1. zinc-blende BP (F-43m), -3.6% biaxial strain in the (111) plane: GW (G₀W₀@PBE) computed smallest direct gap 3.601 eV [lab value: BP (F-43m): smallest direct gap 4.25 eV (film, photo- and electroreflectance)]
2. ScLiK2I2Br4 (I4/m), +1.5% biaxial strain parallel to (110), zero out-of-plane strain: HSE computed smallest direct gap 4.141 eV
3. BiScO4 (P2/c): GGA-PBEsol formation energy -2.02 eV per atom
4. Al3CuNiPt (P3m1), uniaxial strain ε = +2.4% along [1-100]: HSE computed band gap 0.00 eV
5. GePTe3 (R-3), biaxial ε_∥ = +3%, (0001) plane: r2SCAN+D3(BJ) (remark: doubtful: it relaxed to a cell whose proportions differ from the given one's by over 8%) volume 33.4 Å³ per atom
6. Ti2HfN (Cmmm): GGA-PBEsol density 8.287 g/cm³, mean distance to the nearest neighbour 2.095 Å, lattice constant a 4.544 Å, lattice constant b 8.393 Å, lattice constant c 3.029 Å, mean distance from the N site to its 6 nearest neighbours 2.114 Å
7. HgN2 (C2/m): r²SCAN mean electron effective mass 0.21 electron masses
8. Fe4TiTa (F-43m): AM05 density of states within about 0.2 eV of the Fermi level 1.472 states/eV per atom, spin polarisation near the Fermi level -16.20 %, largest spin moment on one atom 1.374 μB
9. Al2V6NbTa3 (R3m): r²SCAN formation energy -0.17 eV per atom
10. ZnLiAgTe2 (P3m1): GGA-PBEsol (remark: doubtful) mean electronic relative permittivity 11.42, long-wavelength refractive index (mean over directions) 3.379
11. Sc3In2YN6 (P-3m1): GGA-PBEsol formation energy -1.24 eV per atom
12. AgCuSi (F-43m): HISS+SOC computed band gap 0.00 eV
13. Hf3ZrCN3 (Pmmm): AM05 density of states within about 0.2 eV of the Fermi level 0.301 states/eV per atom
14. titanium trisulphide (Cmcm), +1.5% biaxial strain parallel to (010), zero out-of-plane strain: LDA lowest optical phonon at the zone centre (negative if imaginary) 63.64 cm⁻¹
15. zincblende cadmium(II) telluride, +1.6% axial strain along [110] at fixed cross-section: GGA-PBEsol energy relative to the unstrained cell 1.431 meV/atom, uniaxial stress, positive in tension 1.001 GPa
16. La2Y2O (P4/mmm): optB88-vdW volume 26.4 Å³ per atom
17. Ca2AlVO6 (Fm-3m): GGA-PBEsol (remark: doubtful) static dielectric constant 78.6
18. Ni4La4As2SbP (Imm2): GGA-PBEsol density of states within about 0.4 eV of the Fermi level 0.566 states/eV per atom, shear modulus (Hill average) 44.45 GPa, Young's modulus (Hill average) 116.7 GPa, highest zone-centre vibration of the computed cell 339.5 cm⁻¹, Poisson's ratio (Hill average) 0.313, longitudinal speed of sound in a polycrystal 4.680 km/s
19. GaNiLa (P-6m2): HSE (remark: doubtful: it includes the strain energy of another functional's geometry) formation energy -0.54 eV per atom
20. zincblende cadmium(II) selenide (F-43m), uniaxial strain ε = -1% along [110]: M08-HX computed band gap 3.73 eV [lab value: unstrained CdSe (zincblende, F-43m): band gap 1.67 eV]
21. ZnHgMg2S4 (P3m1): MACE-MPA-0 (machine-learned potential) formation energy -0.93 eV per atom
22. Al2Zn2CaSe6 (P1): MS1 hole mass (harmonic mean over directions) 1.125 m_e
23. PbSr3Se4 (P4/mmm), biaxial ε_∥ = +0.5%, (001) plane: r2SCAN+rVV10 energy relative to the unstrained cell 0.582 meV/atom, mean in-plane stress, positive in tension 0.614 GPa
24. Co2Ru3Mo (P-6m2): rMS-RPBEl volume 13.0 Å³ per atom
25. Mo3WNb (Cmcm): HSE formation energy -0.10 eV per atom
26. IrLaCa2Sr (P4/mmm): GGA-PBEsol elastic constant C33 107.9 GPa, elastic constant C44 16.96 GPa, Drude plasma energy (mean over directions) 3.028 eV, Drude plasma energy (in the basal plane) 2.985 eV, Drude plasma energy (along c) 3.111 eV, resistivity times mean free path, ρλ (mean over directions) 22.89 10⁻¹⁶ Ω m²
27. In2Al3PAs4 (I-4m2), +2.4% shear strain between [001] and [100]: GGA-PBEsol (remark: doubtful) mean electronic relative permittivity 10.95, long-wavelength refractive index (mean over directions) 3.309
28. Sc3Br2ClI6 (Cm): r2SCAN+D3(BJ) volume 42.5 Å³ per atom
29. Ga2MgSiN4 (Pmm2): r²SCAN volume 11.1 Å³ per atom
30. CuInSiSe4 (I-4), on the lattice of CuGaSiSe4: r²SCAN mean distance to the nearest neighbour 2.331 Å, mean distance from the In site to its 4 nearest neighbours 2.573 Å
31. SnGeSi2O8 (Immm): GGA-PBEsol volume 9.3 Å³ per atom
32. skippenite (Bi2Se2Te) (R-3m), biaxial ε_∥ = +1.5%, (0001) plane: LDA volume 29.4 Å³ per atom [lab value: unstrained Bi2Se2Te (R-3m): volume 29.43 Å³/atom (diffraction)]